Computed values

- barium radium telluride (BaRa3Te4) in Pm-3m, no. 221: r2SCAN+rVV10 atomic volume 46 Å³/atom
- Rh4Ni intermetallic in C2/m, no. 12: PBEsol atomic volume 13 Å³/atom
- MgCN2 in P63/mmc: r2SCAN+rVV10 atomic volume 11 Å³/atom
- ZrTiTa12W2 intermetallic in Fm-3, no. 202: PET-MAD-S 1.6 (machine-learned potential) atomic volume 18 Å³/atom
- MgMnAu2 intermetallic in P4/mmm, no. 123: r²SCAN atomic volume 17 Å³/atom
- LiFeSn2O6 in R3: PBEsol atomic volume 11 Å³/atom
- Sn2Ir2Ti2LiNa in P-4m2, no. 115: HSE06 atomic volume 16 Å³/atom
- Mn2Ga2Sn intermetallic in P-3m1, no. 164: PBEsol atomic volume 16 Å³/atom
- K4Zn2PbSn intermetallic in Amm2, no. 38: PET-OMAD-S (machine-learned potential) atomic volume 35 Å³/atom
- CuAgHgSiSe2Te2 in Aem2: MACE-MPA-0+D3(BJ) (machine-learned potential) atomic volume 26 Å³/atom
- strontium tin telluride (SrSn2Te3) in Immm, no. 71: r²SCAN atomic volume 34 Å³/atom
- Sc5CuZn4 in P4/mmm: r²SCAN atomic volume 18 Å³/atom
- titanium molybdenum sulfide (Ti2Mo3S10) in Cm, no. 8: rVV10 atomic volume 19 Å³/atom
- Cu2SiSeTe2 in Cmc2_1, no. 36: r²SCAN atomic volume 24 Å³/atom
- ZnSnSCl2 in Cmcm: rev-vdW-DF2 atomic volume 22 Å³/atom
- SrAs2Se4 in P1: TM atomic volume 28 Å³/atom
- Ca4Mg3 in R-3: r²SCAN atomic volume 33 Å³/atom
- MgYAl intermetallic in P-62m, no. 189: r2SCAN+SOC atomic volume 24 Å³/atom
- B5As3Sb2 in C2, no. 5: r²SCAN atomic volume 15 Å³/atom
- perovskite gadolinium scandate: HISS atomic volume 12 Å³/atom [measured: volume = 12.47 Å³/atom (diffraction)]
- Ta8B3P in P422, no. 89: PBEsol atomic volume 14 Å³/atom
- strontium aluminum germanide (SrAl2Ge2) in Fmmm, no. 69: PET-MAD-S 1.6 (machine-learned potential) (remark: doubtful: it relaxed to a cell whose proportions differ from the given one's by over 8%) atomic volume 22 Å³/atom
- CuScSrSeTe2 in Cmcm, no. 63: HSE06 atomic volume 26 Å³/atom
- Cd3Hg2Se5 in Imm2: PET-MAD-S 1.6 (machine-learned potential) atomic volume 29 Å³/atom
- manganese niobium germanide (MnNb2Ge) in Ama2, no. 40: r²SCAN (remark: doubtful: a missing or small moment may come from starting with too little spin, or none) atomic volume 15 Å³/atom
- vanadium molybdenum arsenide (VMoAs4) in Cm, no. 8: PET-OMat-S (machine-learned potential) atomic volume 17 Å³/atom
- Mn2Fe4MgZnN2 in I4/mmm: HSEsol atomic volume 12 Å³/atom
- GaAlAs2 in Imm2: PBEsol atomic volume 19 Å³/atom
- ytterbium(II) bromide in Pbca, no. 61: r²SCAN atomic volume 30 Å³/atom [measured: YbBr2 (Pnnm): volume = 33.46 Å³/atom (diffraction)]
- ZnInAsSe in R3m: r²SCAN atomic volume 26 Å³/atom
- GaInCdSe2Te2 in C2, no. 5: HSE06 atomic volume 32 Å³/atom
- In2AgSbTe2 in I-4m2, no. 119: LDA atomic volume 33 Å³/atom